Simulation summary

| Formula | Space group | Case | measured | Theory | Remark | Result |
|---|---|---|---|---|---|---|
| Ag$_{2}$HgBr$_{2}$I$_{2}$ | P1 | - | - | PET-OMat-S (machine-learned potential) | - | polycrystalline shear modulus in the Voigt-Reuss-Hill approximation 4.71 GPa; Young's modulus (Voigt–Reuss–Hill average) 12.31 GPa; isotropic Poisson ratio (VRH) 0.307; aggregate compressional wave velocity V$_{P}$ 1.788 km s⁻¹; speed of sound (shear waves, polycrystal) 0.943 km s⁻¹; θ$_{D}$^el 94.06 K |
| HfZrN$_{2}$O | I4mm | - | - | r2SCAN | - | volume 17.5 Å³/atom |
| monoclinic AlAsBi3Ga3 | Pm | - | - | PBEsol | - | volume 29.4 Å³/atom |
| Ag2GaSn | P4/mmm | - | - | SCAN+rVV10 | - | volume 19.0 Å³/atom |
| wurtzite ZnSe | P63mc | - | volume 22.39 Å³/atom (diffraction) | PBEsol | - | volume 22.3 Å³/atom |
| CaAg$_{3}$Ga$_{2}$ | Cmmm | +2% biaxial strain in the (001) plane, other dimensions held | - | PBEsol | doubtful | elastic strain energy 7.717 meV atom⁻¹ |
| Tl4SbPBi2 | I-4 | - | - | AM05 | - | mean density of states in a window of roughly ±0.2 eV centred on E$_{F}$ 0.177 states/eV per atom |
| ordered ZrS$_{1.5}$Te$_{0.5}$ | P3m1 | +1% biaxial strain in the (0001) plane, other dimensions held | - | rVV10 | without LO-TO splitting | highest Γ-point phonon frequency 306 1/cm |
| Ti$_{6}$Zn$_{2}$C | P-62m | - | - | HSE12s | - | mean density of states in a window of roughly ±0.2 eV centred on E$_{F}$ 0.672 states/eV per atom |
| ZrSn$_{2}$Se$_{4}$Te$_{2}$ | P3m1 | - | - | optB88-vdW | - | mean density of states in a window of roughly ±0.2 eV centred on E$_{F}$ 0.208 states/eV per atom |
| AlB2-type chromium diboride | P6/mmm | +0.75% biaxial strain in the (11-20) plane | - | PBEsol | - | softest optical mode frequency at q = 0 (negative if unstable) 414.3 1/cm |
| GaAl$_{2}$P$_{3}$ | P3m1 | -2.4% uniaxial strain along [0001], other dimensions held | - | PET-OMAD-S+D3(BJ) (machine-learned potential) | - | elastic strain energy 5.889 meV atom⁻¹; longitudinal stress in uniaxial tension (+) or compression (−) -4.010 GPa |
| Ba$_{3}$OS$_{2}$ | P-3m1 | - | - | GW (G0W0 from r2SCAN) | - | calculated E$_{gap}$ 3.44 eV |
| SrFeCoSi$_{2}$ | I-4m2 | +0.75% biaxial strain in the (001) plane | - | r2SCAN | - | volume 16.9 Å³/atom |
| ordered KLiSe$_{0.5}$Te$_{0.5}$ | P4mm | +2.4% uniaxial strain along [110], other dimensions held | - | HSE06 | - | softest optical mode frequency at q = 0 (negative if unstable) 77.45 1/cm |
| ordered ZnGe$_{0.5}$Si$_{0.5}$N$_{2}$ | I-42m | - | - | PET-OMat-S (machine-learned potential) | - | polycrystalline shear modulus in the Voigt-Reuss-Hill approximation 104.9 GPa; Young's modulus (Voigt–Reuss–Hill average) 263.1 GPa; stiffness matrix element C11 264.9 GPa; stiffness matrix element C12 143.1 GPa; stiffness matrix element C13 128.5 GPa; stiffness matrix element C33 277.0 GPa |
| PtNiCu$_{2}$ | P4/mmm | - | - | vdW-DF3-opt1 | - | volume 12.2 Å³/atom |
| chalcopyrite copper indium disulfide | - | - | density 4.75 g/cm³ (chalcopyrite), a = 5.52 Å (chalcopyrite, 300 K) | r2SCAN | - | theoretical density 4.746 g/cm^3; average nearest-neighbor distance 2.356 Å; a-axis lattice constant 5.521 Å; c-axis length 11.13 Å; average distance from the S site to its 4 nearest neighbors 2.401 Å |
| ordered Zn$_{0.5}$Hg$_{0.5}$S$_{0.5}$Se$_{0.5}$ | Cc | - | - | r2SCAN+D3(BJ) | - | volume 23.7 Å³/atom |
| MgAlSiN$_{3}$ | P2$_{1}$ | - | - | r2SCAN+rVV10 | - | electron band mass 0.34 m_e |
| L10 iron platinum | - | +2% uniaxial strain along [100] | - | PBEsol | without LO-TO splitting | highest Γ-point phonon frequency 238 1/cm |
| PbNi2Sn2O7 | I4/mmm | on the lattice of BaNi2Sn2O7 | - | PBEsol | - | softest optical mode frequency at q = 0 (negative if unstable) -82.27 1/cm |
| Mg$_{3}$Y$_{2}$O$_{6}$ | R3m | - | - | GAM | doubtful: it includes the strain energy of another functional's geometry | formation energy -2.52 eV per atom |
| Pd$_{2}$Ga$_{3}$ | P-3m1 | - | - | PET-OMat-S (machine-learned potential) | - | polycrystalline shear modulus in the Voigt-Reuss-Hill approximation 29.34 GPa; Young's modulus (Voigt–Reuss–Hill average) 80.04 GPa; stiffness matrix element C11 129.6 GPa; stiffness matrix element C12 72.53 GPa; stiffness matrix element C13 75.97 GPa; stiffness matrix element C33 188.7 GPa |